First-principles data

Within SevenNet-l3i5 (machine-learned potential), WC-type NV (space group P-6m2, hexagonal) (+1% uniaxial strain along [1-100]) (remark: without LO-TO splitting) is found to have a top zone-centre optical mode of 477 cm⁻¹.
In experiments on Te (P3121), the shear modulus is 16 GPa (trigonal), the Young's modulus is 41.2 GPa (A8), the C11 is 32.57 GPa (trigonal, single crystal, 298 K), the C12 is 8.6 GPa (trigonal, single crystal, constant electric field), the C13 is 26 GPa and the C33 is 72.2 GPa (trigonal, adiabatic). trigonal Te (space group P3121) was studied in DFT-PBEsol (remark: doubtful), where its Voigt–Reuss–Hill shear modulus equals 23.90 GPa, its Young's modulus (Voigt–Reuss–Hill average) equals 58.95 GPa, its C11 equals 54.36 GPa, its C12 equals 13.00 GPa, its C13 equals 33.91 GPa and its C33 equals 89.74 GPa.
Within PBE+D3(BJ), Mo4SSe7 (space group Pm, monoclinic) (+1.2% uniaxial strain along [100]) is found to have a unit cell dimension a of 5.710 Å, a lattice parameter b of 3.251 Å, a lattice constant c of 12.62 Å, a crystal density of 6.864 g/cc, an average nearest-neighbor distance of 2.496 Å and a minimum distance from Se to its nearest neighbors of 2.521 Å.
Hf2MgO5 (space group Cmcm, orthorhombic) (on the lattice of MgTi2O5) was studied in LDA+U, where its conduction-band effective mass equals 1.18 m0.